DFT results

formula	space group	case	method	remark	result	experiment
Ag2MgC2O6	R-3	on the lattice of Na2MgC2O6	DFT (r2SCAN)	-	CBM effective mass 0.57 m_e	-
CaPdP	P63/mmc	+2% biaxial strain in the (10-10) plane	hybrid DFT (HSE06)	-	electronic density of states near the Fermi level (within about 0.2 eV) 0.330 states/eV per atom	-
C₁₈H₁₂As₄	P1̄	-	rVV10	doubtful: the cells may differ in a second way, such as a distortion that only some of them made, so their differences needn't come from the stated change	CBM effective mass 0.76 m_e	-
quaternary Heusler MnRhCoSn	-	-	DFT (LDA)	-	net spin moment 1.2 μ_B/atom	saturation moment per atom = 1.208 μB (5 K, SQUID magnetometry)
indium selenide bromide	P6₃mc	-	PBEsol+D3	-	enthalpy of formation -0.9 eV/atom	-
Ba₃V₂O₇	I4/mmm	spins ferromagnetic	DFT (LDA)	-	net spin moment 0.1 μ_B/atom	-
ordered Zr₀.₅Ti₀.₅NiSi	P4̄m2	-	hybrid DFT (HSE06)	-	elastic stiffness coefficient c33 291.4 GPa; elastic stiffness coefficient c44 98.27 GPa; ν_H 0.254; v_L (polycrystal) 7.187 km/s; polycrystalline transverse sound velocity 4.125 km/s; Debye temperature from elastic constants 552.6 K	-
Li₄NCl	R3̄m	+3% biaxial strain in the (10-10) plane	PET-OMat-S+D3(BJ) (machine-learned potential)	-	mean atomic volume 12 Å3/atom	-
Ti₄ZrSiN₂	P6̄m2	-	DFT (PBEsol)	-	lowest Γ-point phonon frequency excluding acoustic modes (imaginary reported as negative) -34.74 cm^-1	-
In₄GaYN₆	P3	-	LAK	-	computed smallest direct gap 1.234 eV	-
AgAlZrSe₄	I4̄	-	hybrid DFT (HSE06)	-	mean atomic volume 29 Å3/atom	-
MoSi2-type Cr₂Al	-	at 2 GPa	optB88-vdW	-	computed band gap 0.0 eV	-